Simulation summary

Crystal & Space group & Case & observed & Functional & Remark & Result \\
\hline
austenite (Fe) & - & - & ordered moment 0.7 μB (γ, for Fe, neutron diffraction); Fe (Im-3m): plasma energy 4.09 eV (Drude fit by eye to infrared optical constants) & PBE & - & D(E) averaged from about 0.4 eV below to about 0.4 eV above E$_{F}$ 1.582 states/eV per atom; spin polarization near the Fermi level 14.25 %; highest spin moment of any atom 1.043 μ_B; directionally averaged bare plasma frequency 7.645 eV; bulk resistivity × MFP, directional mean 3.669 10⁻¹⁶ Ω m² \\
Al2 Mg1 N8 Si3 Zn2 & Pm & - & - & LDA & - & enthalpy of formation -1.26 eV per atom \\
Fe1 I2 & P$\bar{3}$m1 & V$_\text{Fe}^{0}$, 24-atom cell, I-rich growth conditions & - & MACE-MPA-0 (machine-learned potential) & doubtful: it includes the strain energy of another functional's geometry & defect formation energy -1.13 eV \\
Bi2 O1 Sr4 & I4/mmm & - & - & PBEsol & - & calculated band gap 0.87 eV \\
TaW & Cmmm & (100) surface, 6.4 Å film & - & PBE & - & D(E) averaged from about 0.2 eV below to about 0.2 eV above E$_{F}$ 1.501 states/eV per atom \\
Mg1 O1 & - & V$_\text{O}^{0}$, 54-atom host supercell & undoped Mg1 O1 (magnesia, Fm-3m): band gap 7.8 eV & LAK & - & calculated widest DOS gap near the Fermi level E$_{F}$ 3.324 eV; calculated HOMO-LUMO energy gap ΔE$_{HL}$ 3.324 eV \\
WC-type NbN & P$\bar{6}$m2 & - & - & rev-vdW-DF2 & - & D(E) averaged from about 0.2 eV below to about 0.2 eV above E$_{F}$ 0.115 states/eV per atom \\
Bi1 Sb1 Te3 & P2$_{1}$/m & - & - & r2SCAN & doubtful: it includes the strain energy of another functional's geometry & enthalpy of formation -0.18 eV per atom \\
Al1 B1 N2 & R3m & (11$\bar{2}$0) face, 8.5 Å thick film & - & HSE06@PBE & - & electron affinity (EA) 2.12 eV \\
S2 Si1 & P2$_{1}$/c & - & - & LDA & - & effective mass of electrons 0.54 m₀ \\
C1 Hf1 N1 Zr1 & P2$_{1}$/m & (010) face, 4.9 Å thick film & - & PBEsol & - & average distance from each atom to its closest neighbor 2.202 Å; extent of the slab's atomic coordinates along the surface normal 3.290 Å; shortest interatomic contact 2.141 Å \\
Al2 Rh1 Ru1 & P4/mmm & (110) face, 6.3 Å thick film & - & PBEsol & - & calculated band gap 0.00 eV \\